First-principles data

rhombohedral Zr2TaNb2N5 (R3m), biaxial ε_∥ = -0.75%, (0001) plane
functional: PET-MAD-S 1.6 (machine-learned potential)
volume: 11.3 Å³ per atom

β1-ZnPd
functional: PET-OMat-S (machine-learned potential)
volume: 14.5 Å³ per atom
experimental value: volume = 14.06 Å³/atom (diffraction)

rhombohedral ordered ZnS0.5Se0.5 (R3m), under an applied pressure of 3 GPa
functional: DFT-PBEsol
volume: 20.0 Å³ per atom

tetragonal ordered GeZr0.5Ti0.5O3 (P4mm)
functional: SevenNet-0 (machine-learned potential)
volume: 13.5 Å³ per atom